DFT results

Q: What does r2SCAN meta-GGA give for Cu replacing Ir in L10 VIr (space group P4/mmm) (1 of 16 replaced)?
A: The lattice parameter along the a axis is 2.730 Å, the c is 3.648 Å and the volumetric strain based on volume per atom is -0.402 %.

Q: What does DFT (PBEsol) give for C replacing N in Co3N (space group P6322) (1 of 6 replaced)?
A: The lattice parameter along the a axis is 4.463 Å, the c is 4.281 Å, the mean dopant–neighbour distance over the 6 closest atoms is 1.859 Å and the volumetric strain based on volume per atom is 0.103 %.

Q: What does r2SCAN meta-GGA give for Fr2CuF6 (space group Fm-3m)?
A: The lattice parameter along the a axis is 9.123 Å.

Q: What does r2SCAN meta-GGA give for Rh replacing Nb in AlB2-type NbB2 (space group P6/mmm) (1 of 8 replaced)?
A: The lattice parameter along the a axis is 3.082 Å, the c is 3.376 Å, the mean dopant–neighbour distance over the 12 closest atoms is 2.498 Å and the volumetric strain based on volume per atom is 0.778 %.

Q: What does DFT (PBEsol) give for Nb replacing U in UGeTe (space group I4/mmm) (10% Nb doping)?
A: The lattice parameter along the a axis is 4.037 Å, the c is 16.89 Å, the mean dopant–neighbour distance over the 9 closest atoms is 2.905 Å and the volumetric strain based on volume per atom is -1.519 %.

Q: What does r2SCAN+D3(BJ) give for 2H-TaS2?
A: The lattice parameter along the a axis is 3.320 Å and the c is 12.10 Å.
As measured, TaS2 (P63/mmc) has a = 3.315 Å (powder X-ray diffraction).

Task: estimate the r2SCAN meta-GGA result for CaMg14Hf (space group P4/mmm).
Answer: lattice parameter along the a axis 6.536 Å and c 8.730 Å

Task: estimate the r2SCAN meta-GGA result for Se replacing Te in ordered KTe0.5S1.5 (space group P21/c) (1 of 4 replaced).
Answer: lattice parameter along the a axis 6.395 Å, cell parameter along the b axis 9.199 Å, c 14.55 Å, mean dopant–neighbour distance over the 3 closest atoms 2.198 Å and volumetric strain based on volume per atom -0.096 %

Q: What does r2SCAN meta-GGA give for Ga replacing Co (site 2 of 2) in C14 TaCo2 (4.17% Ga doping)?
A: The lattice parameter along the a axis is 4.787 Å, the c is 7.827 Å, the mean dopant–neighbour distance over the 6 closest atoms is 2.435 Å and the volumetric strain based on volume per atom is 1.021 %.

Q: What does DFT (PBEsol) give for Ba3FeN3 (space group P63/m)?
A: The lattice parameter along the a axis is 7.906 Å and the c is 5.528 Å.

Q: What does r2SCAN meta-GGA give for Ga8P5Sb3 (space group R3)?
A: The lattice parameter along the a axis is 9.901 Å and the c is 12.16 Å.

Task: estimate the DFT (PBEsol) result for Hf3C2 (space group C2/m).
Answer: lattice parameter along the a axis 5.654 Å, cell parameter along the b axis 3.263 Å, c 8.119 Å, crystallographic density D_x 12.76 g/cc, average nearest-neighbor distance 2.246 Å and average distance from Hf to its 3 nearest neighbors 2.260 Å